Calculated properties

In₄Al₃N₇ in I4̄m2, #119, Ti at the In position (site 1 of 2), with 12.5% titanium
functional: hybrid DFT (HSE06)
calculated widest gap near the Fermi level: 1.982 eV
calculated gap between filled and empty levels: 0.000 eV

chalcopyrite AgGaSe2 in I-42d, Na substituting for Ga, 1 in 10
functional: hybrid DFT (HSE06)
calculated widest gap near the Fermi level: 1.352 eV
calculated gap between filled and empty levels: 0.000 eV
observed: undoped AgGaSe2 (I-42d): band gap = 1.8 eV

Mg₃Sn₂ZnO₆ in Pm, #6
functional: HSE06+D3(BJ)
calculated widest gap near the Fermi level: 2.868 eV
calculated gap between filled and empty levels: 2.868 eV

α-Si3N4 in P31c
functional: SCAN
calculated widest gap near the Fermi level: 5.319 eV
calculated gap between filled and empty levels: 5.319 eV
observed: optical gap = 5.6 eV (powder, diffuse reflectance edge)

γ-InSe in R3m, Li substituting for In (site 2 of 2), 1 in 14
functional: HSE06+D3(BJ)
remark: doubtful: the step to a band edge, which was taken from another method's bands, may not hold here
calculated widest gap near the Fermi level: 0.243 eV
observed: undoped InSe (γ, R3m): band gap = 1.25 eV (single crystal, 298 K, PL peak energy, exfoliated multilayer flake about 20 nm thick, photoluminescence)

S in P3₂, #145, substitutional Mg dopant (site 1 of 2), sublattice concentration 1/27
functional: DD-RSH-CAM
calculated widest gap near the Fermi level: 3.174 eV
calculated gap between filled and empty levels: 3.174 eV
observed: undoped S (Fddd): band gap = 2.65 eV (direct)

SnSi₉ in Cm, #8, In at the Si position (site 4 of 5), sublattice concentration 1/45
functional: hybrid DFT (HSE06)
calculated widest gap near the Fermi level: 0.478 eV
calculated gap between filled and empty levels: 0.000 eV

Sr2GeO4 in P21/c, Bi substituting for Sr (8-fold site), 1 in 8
functional: DD-RSH-CAM
calculated widest gap near the Fermi level: 3.148 eV
calculated gap between filled and empty levels: 3.011 eV
net spin moment of the cell: 1 μB

K₂SrSnBr₆ in R3, #146, Ga at the Sn position, sublattice concentration 1/4
functional: DD-r2SCANH
remark: doubtful
calculated widest gap near the Fermi level: 2.239 eV

TiTcPtAl in F4̄3m, #216
functional: HISS
calculated widest gap near the Fermi level: 0.916 eV
calculated gap between filled and empty levels: 0.916 eV

YGaN2 in P3m1
functional: hybrid DFT (HSE06)
calculated widest gap near the Fermi level: 2.020 eV
calculated gap between filled and empty levels: 2.020 eV

Ba₂ZnSi₂SO₆ in P1, #1, dopants close together
functional: DD-r2SCANH
calculated widest gap near the Fermi level: 6.333 eV
calculated gap between filled and empty levels: 6.333 eV

FeVO₄ in I4̄m2, #119, F at the O position, sublattice concentration 1/16
functional: DFT (r2SCAN)
remark: doubtful: the moment doesn't fit the electron count, so bands are partly filled on this k-mesh
calculated widest gap near the Fermi level: 1.817 eV
calculated gap between filled and empty levels: 0.000 eV
observed: undoped FeVO4 (P-1): optical gap = 2.1 eV

Be₂HgZn₃Te₆ in Cm, #8, Bi at the Te position (site 6 of 6), sublattice concentration 1/18
functional: DFT (r2SCAN)
calculated widest gap near the Fermi level: 1.208 eV
calculated gap between filled and empty levels: 0.000 eV

Ag3PS4 in Pmn21, I substituting for S (site 2 of 3), 1 in 16
functional: DD-r2SCANH
calculated widest gap near the Fermi level: 1.369 eV
calculated gap between filled and empty levels: 1.369 eV
net spin moment of the cell: 1 μB
largest spin moment on one atom: 0.232 μB
observed: undoped Ag3PS4 (Pmn21): band gap = 2.43 eV (powder, diffuse reflectance)

ScIn₂Ga₂N₅ in R3m, #160, Si at the Ga position (site 1 of 2), sublattice concentration 1/6
functional: hybrid DFT (HSE06)
calculated widest gap near the Fermi level: 0.911 eV
calculated gap between filled and empty levels: 0.000 eV